Rb2AgSbCl6 (Fm-3m, cubic) was studied in HSE, where its net magnetization equals 0.00 μB per atom. Ba2LaN2Cl (P-3m1, trigonal) was studied in r²SCAN+rVV10, where its volume equals 23.7 A^3/atom. Within HSE, Sr3Sn2GeTe6 (Pm) is found to have a theoretical E_g (direct) of 1.12 eV. ZnBe3Te4 (I-42m, tetragonal) was studied in r²SCAN, where its r2SCAN electronic dielectric constant equals 7.14. Within r²SCAN, Ca2PdH4 (I4/mmm, tetragonal) is found to have a theoretical band-gap energy of 0.53 eV. Within DD-RSH-CAM with spin-orbit coupling, LiCd2Br2Cl3 (P3m1, trigonal) is found to have a theoretical band-gap energy of 5.85 eV. Within HSE, Cs3TlF4 (Pm-3m, cubic) is found to have a theoretical E_g (direct) of 5.99 eV, a ρ of 5.28 g cm⁻³ and a formation energy with respect to competing phases of 29 meV/atom. Within r²SCAN+rVV10, Li2TeCl6 (P-31m, trigonal) is found to have a formation energy of -1.38 eV atom⁻¹. PtGeS (Pmn21, orthorhombic) was studied in r²SCAN, where its Debye velocity v_D equals 3.08 km/s, its fastest elastic wave speed in any crystal direction equals 5.75 km/s, its minimum sound velocity over all directions equals 2.12 km/s, its longitudinal acoustic impedance of the polycrystalline aggregate equals 47.7 MRayl and its minimum lattice thermal conductivity at 300 K (Cahill model) equals 0.80 W/mK. ordered K0.5Na0.5InSe2 (I422, tetragonal) (element: Na) was studied in a learned potential, harmonic, on a structure that the potential relaxed and DFT didn't, where its MLIP-predicted lowest ω_opt(Γ) (< 0 if imaginary) equals 41 cm-1, its MLIP highest zone-center phonon frequency without the non-analytical correction equals 244 cm-1, its lowest phonon frequency at cell-doubling wavevectors from a machine-learning potential (negative if imaginary) equals 26 cm-1, its imaginary soft-mode frequency from an ML potential (most negative value, 0 if none) equals 0 cm-1, its upper limit of the phonon spectrum predicted by an ML potential equals 246 cm-1 and its average phonon frequency from a machine-learning interatomic potential equals 124 cm-1. ordered Cs0.5Rb0.5Cl (Fm-3m, cubic) was studied in the Bethe-Salpeter equation (on r²SCAN's bands), where its BSE-calculated electron–hole binding energy of the lowest-lying spin-singlet exciton equals 0.819 eV, its E(first bright exciton) − E(S_1) equals 0.000 meV, its energy of the first non-dark singlet exciton relative to the lowest singlet equals 0.000 meV, its first bright exciton's total oscillator strength equals 15.37 per nm³ and its f_osc (first bright exciton, optimal polarization) equals 15.4 per nm³. Within r²SCAN, Sb2O3 (Ama2, orthorhombic) is found to have a volume of 19.7 A^3/atom. When Sb2O3 (Fd-3m) is measured, the volume is 17.10 Å³/atom (diffraction). LuCuAl (P-62m, hexagonal) was studied in r²SCAN, where its ρ equals 8.22 g cm⁻³, its formation energy with respect to competing phases equals -70 meV/atom, its E_coh per atom equals 4.43 eV atom⁻¹ and its Fermi-level density of states equals 0.53 per eV per atom. Ba2RhBi2 (Imm2, orthorhombic) was studied in r²SCAN, where its formation energy equals -0.73 eV atom⁻¹. Within r²SCAN+D4, La2GeI2 (R-3m, rhombohedral) is found to have a minimum energy spacing between the highest and second-highest valence bands near the band edge of 0.00 eV, a hole effective mass in the lightest direction of 0.89 m₀, an effective hole mass m_h* along the direction of largest mass of 24.24 m₀, a vertical energy spacing from the valence band edge to the next band below of 0.00 eV and an average in-plane electron effective mass of 0.34 m₀. Within r²SCAN, Pd4HgIn3 (Im-3m, cubic) is found to have a net magnetization of 0.00 μB per atom. Within r²SCAN, BaPdF6 (R-3m, rhombohedral) is found to have a volume of 14.5 A^3/atom. Na5CaRh2Ge2 (P4mm, tetragonal) was studied in r²SCAN, where its total solar absorptance of a smooth, flat surface equals 39 %, its localized surface plasmon resonance quality factor −ε_1/ε_2 at 633 nm equals 0.56, its reflectance R at λ = 633 nm equals 55 %, its T_vis (daylight, 10 nm thick film) equals 49 %, its polarization contrast in reflectance at 633 nm equals 13 points and its ratio of the two largest principal plasma energies (smaller/larger) equals 1. MoSeS (P63mc, hexagonal) was studied in DD-r²SCANH with spin-orbit coupling, where its difference between the lowest direct and fundamental band gaps (E_dir − E_g) in DD-r2SCANH equals 1.03 eV. Within r²SCAN, Mg6SbAsN2 (Fm-3m, cubic) is found to have a formation energy of -0.81 eV atom⁻¹. AgAuAl2Te4 (I-4, tetragonal) was studied in r²SCAN, where its theoretical E_g (direct) equals 1.15 eV. K2HfO3 (Cmc21, orthorhombic) was studied in r²SCAN, of the electrons alone, at long wavelengths, where its birefringence equals 0.105 and its refractive index equals 1.701. Li3Al2 (P63/mmc, hexagonal) was studied in r²SCAN+rVV10, where its formation energy equals -0.03 eV atom⁻¹. Within DD-r²SCANH with spin-orbit coupling, KLaF4 (I41/amd, tetragonal) is found to have a difference between the lowest direct and fundamental band gaps (E_dir − E_g) in DD-r2SCANH of 0.00 eV.